DFT results

the ordered In0.25Al0.75As (010) surface in No. 8 (film 8.2 angstroms in thickness) was studied in LDA, where its ionization potential equals 5.36 eV.
A neutral Sb-on-Bi antisite (site 1 of 3) in a sheet of Bi3SbTe6 (20-atom cell) was studied in HSE (remark: doubtful), where its ionization potential equals 5.58 eV.
the ordered Al0.5Ga0.5N (11-20) surface in No. 156 (film 6.3 angstroms in thickness) was studied in PBE0@PBE, where its ionization potential equals 7.12 eV.
the WTiO5 (100) surface in No. 31 (film 9.5 angstroms in thickness) was studied in HSE03, where its ionization potential equals 7.45 eV.
the Na3HF2 (001) surface in No. 12 (film 12.7 angstroms in thickness) was studied in GGA-PBEsol, where its ionization potential equals 4.60 eV.
the zircon-type ScPO4 (110) surface in No. 141 (film 7.0 angstroms in thickness) was studied in RPBE, where its ionization potential equals 7.56 eV.
A two-dimensional crystal of FeOCl-type TiNBr (2-layer) was studied in r2SCAN+rVV10, where its ionization potential equals 6.55 eV.
Within GGA-PBE, a neutral Se vacancy (next to 1 Bi and 5 Sb) in a sheet of BiSb3Se2Te4 (20-atom cell) is found to have an ionization potential of 4.42 eV.
the Al2NP (11-20) surface in No. 156 (film 3.5 angstroms in thickness) was studied in RPBE+D3, where its ionization potential equals 5.62 eV.
Within GGA-PBEsol, the ordered Cd0.5Zn0.5O (11-20) surface in No. 160 (film 8.4 angstroms in thickness) is found to have an ionization potential of 5.71 eV.
The (11-20) surface of Ga2NAs in P3m1 (7.1 Å film) was studied in r²SCAN, where its ionization potential equals 5.18 eV.
Within LDA, a two-dimensional crystal of As2Te3 in No. 12 (4-layer) is found to have an ionization potential of 4.96 eV.
Within GGA-PBEsol, the Si2CGe (100) surface in No. 31 (film 9.7 angstroms in thickness) is found to have an ionization potential of 4.90 eV.
A (100) film of GeSiN2O (about 10 Å thick (on the ordered crystal's own axes), with As for the outermost N) was studied in GGA-PBEsol, where its ionization potential equals 5.32 eV.
Within r²SCAN, a neutral Al vacancy in a sheet of MgAl2H8 (44-atom cell) (remark: doubtful) is found to have an ionization potential of 6.58 eV.
Within GGA-PBE, a two-dimensional crystal of MoSe2 is found to have an ionization potential of 5.33 eV.
Within GGA-PBEsol, the V_Te⁰ defect (site 2 of 6) in a sheet of BiScSb2Te6 (20-atom host supercell) (remark: doubtful) is found to have an ionization potential of 4.93 eV.
Within GGA-PBEsol, the LaNO4 (110) surface in No. 141 (film 10.0 angstroms in thickness) is found to have an ionization potential of 6.10 eV.
A (110) slab of ZnGeAs2 (ca. 8 Å thick, outermost arsenic exchanged for phosphorus) was studied in GGA-PBEsol, where its ionization potential equals 5.04 eV.
Within r2SCAN+rVV10, a two-dimensional crystal of BiSbTe3 in No. 160 (2-layer) (remark: doubtful) is found to have an ionization potential of 4.86 eV.
Within r²SCAN, the ordered Mg0.6Zn0.4O (001) surface in No. 71 (film 22.7 angstroms in thickness) is found to have an ionization potential of 5.93 eV.
Within HSE, the ordered Cd0.5Hg0.5S0.5Te0.5 (11-20) surface in No. 156 (film 8.7 angstroms in thickness) is found to have an ionization potential of 5.82 eV.
Within HSE06@PBE, the (11-20) surface plane of greenockite (CdS) (film 6.2 angstroms in thickness) is found to have an ionization potential of 6.73 eV. In experiments on CdS (P63mc), the ionisation energy is 7.26 eV (photoemission).
Within GGA-PBEsol, the (010) surface of Ag3In2BiO6 in C2/m (15.3 Å film) is found to have an ionization potential of 5.09 eV.
Within GGA-PBE, the HfO2 (100) surface in No. 137 (film 5.3 angstroms in thickness) is found to have an ionization potential of 4.64 eV.
Within r²SCAN, the Al2GaSb3 (010) surface in No. 44 (film 13.0 angstroms in thickness) is found to have an ionization potential of 4.92 eV.
A sheet of alpha-SnSe in Pnma (3 layers) was studied in LDA, where its ionization potential equals 4.69 eV. As measured, SnSe (orthorhombic (GeS-type, Pnma)) has an ionisation energy of 4.92 eV ((100) face, XPS secondary cut-off).
the ordered Hg0.5Mg0.5Se0.5Te0.5 (11-20) surface in No. 160 (film 11.2 angstroms in thickness) was studied in PBE+D3(BJ), where its ionization potential equals 5.19 eV.
A two-dimensional crystal of Hf3S3Te2Se was studied in revTPSS, where its ionization potential equals 5.09 eV.
Within PBE+D3(BJ), the Ga4InAlP4As2 (010) surface in No. 8 (film 17.8 angstroms in thickness) is found to have an ionization potential of 5.18 eV.
the GaLiS2 (11-20) surface in No. 156 (film 11.4 angstroms in thickness) was studied in GGA-PBEsol, where its ionization potential equals 5.86 eV.
the CdPbSe2 (100) surface in No. 31 (film 6.1 angstroms in thickness) was studied in GGA-PBE, where its ionization potential equals 4.89 eV.